[PBEsol] Bi₂VO₅ in No. 36 (remark: without LO-TO splitting): ω_max(Γ) = 755 1/cm
[PBEsol] Mn₃FeCo₂Ni₂ in No. 21 (remark: doubtful): bulk elastic modulus = 194 GPa
[rVV10] GaCl₂I in No. 12, at 1.5 GPa: volume per atom = 29.9 A^3/atom
[PBEsol] MgIn2SeS3 in P1, +2.4% uniaxial strain along [100]: volume per atom = 25.7 A^3/atom
[PBEsol] SrBi₂S₆ in No. 162, +2% uniaxial strain along [1-100]: average DOS within approximately ±0.2 eV of the Fermi level = 0.445 states/eV per atom, elastic strain energy = 0.488 meV atom⁻¹, σ_uniaxial (tensile > 0) = 0.204 GPa
[PBEsol] BaMgZnGa2 in I-4m2, +2% uniaxial strain along [110], other dimensions held: average DOS within approximately ±0.2 eV of the Fermi level = 0.458 states/eV per atom, elastic strain energy = 2.302 meV atom⁻¹, σ_uniaxial (tensile > 0) = 1.546 GPa
[HSE06] titanium dioxide(H): computed direct gap Eg,dir = 4.247 eV [expt.: TiO2 (anatase, I41/amd): smallest direct gap 3.98 eV (experiment quoted from earlier work)]
[MACE-MPA-0 (machine-learned potential)] ZrHfNb₂N₄ in No. 156 (remark: without LO-TO splitting): ω_max(Γ) = 621 1/cm
[r²SCAN] Ti6Nb3NiPd2 in Cmmm: formation energy from the elements = -0.27 eV/atom
[PBEsol on HSE06 bands+SOC] ordered In₀.₅Al₀.₅N in No. 26: directionally averaged electron mobility at 300 K = 746.6 cm²/Vs, mean μe in the strained plane at 300 K = 715.3 cm²/Vs, electron mobility μe normal to the strain plane at 300 K = 809.3 cm²/Vs, hole mobility μh at 300 K (averaged over directions) = 44.28 cm²/Vs, ⟨μh⟩ in the strained plane (300 K) = 58.60 cm²/Vs, hole drift mobility perpendicular to the plane of strain (T = 300 K) = 15.65 cm²/Vs
[PET-OMAD-S (machine-learned potential)] magnesium chromate (MgCrO₄) in No. 63: bulk elastic modulus = 65 GPa
[HSE06] gold(I) nitride (Au₃N) in No. 221: C44 = 15.64 GPa, Voigt-Reuss-Hill Poisson ratio ν_VRH = 0.381, polycrystalline P-wave velocity = 3.367 km s⁻¹, polycrystalline transverse sound velocity = 1.476 km s⁻¹, Debye temperature ΘD from the average sound velocity = 184.1 K
[PBEsol] KNa₂Au₃P₂ in No. 166: G_Hill = 13.96 GPa, VRH Young's modulus = 37.04 GPa, C11 = 50.81 GPa, C12 = 26.45 GPa, C13 = 24.63 GPa
[r²SCAN] K₂AcYSe₄ in No. 10 (remark: without LO-TO splitting): ω_max(Γ) = 182 1/cm
[r2SCAN+D3(BJ)] HfTi₂S₆ in No. 162: softest optical mode frequency at q = 0 (negative if unstable) = 71.75 1/cm
[rev-vdW-DF2] ordered Ba₀.₅Sr₀.₅ in No. 59: average DOS within approximately ±0.2 eV of the Fermi level = 1.496 states/eV per atom, mean magnitude of the group velocity on the Fermi surface = 2.064 10⁵ m/s